First-principles data

DFT-HSE06 run on SnTi2O (Cmmm, no. 65) finished: volume = 16 Å³ per atom
SCAN run on NiAs-type AlAs, +1.2% equibiaxial strain in (0001) finished: volume = 18 Å³ per atom [observed: unstrained AlAs (F-43m): volume 22.67 Å³/atom (diffraction)]
DFT-HSE06 run on AgIn2AsS2 (I-4m2, no. 119) finished: volume = 26 Å³ per atom
SCAN+rVV10 run on NbP2 (C2/m), -0.5% biaxial strain in the (001) plane finished: volume = 16 Å³ per atom
DFT-r2SCAN run on NaAg4Cl5 (I4/mmm, no. 139), +1.5% [001] uniaxial strain finished: volume = 22 Å³ per atom
PET-OMat-S (machine-learned potential) run on CaZr2Ni2 (I4/mmm) finished: volume = 21 Å³ per atom
optB86b-vdW run on LuYRu2Si2 (P4mm, no. 99) finished: volume = 19 Å³ per atom
BEEF-vdW run on AuAgBr6 (R-3, no. 148) finished: volume = 31 Å³ per atom
rev-vdW-DF2 run on In2Si (I4/mcm, no. 140) finished: volume = 24 Å³ per atom
DFT-r2SCAN run on ScSbSe (P4/nmm, no. 129), +4.5% [001] uniaxial strain finished: volume = 25 Å³ per atom
SOGGA11 run on Ra2SrS3 (Immm, no. 71) finished: volume = 34 Å³ per atom
OFR2 run on YAgAl (P-62m) finished: volume = 21 Å³ per atom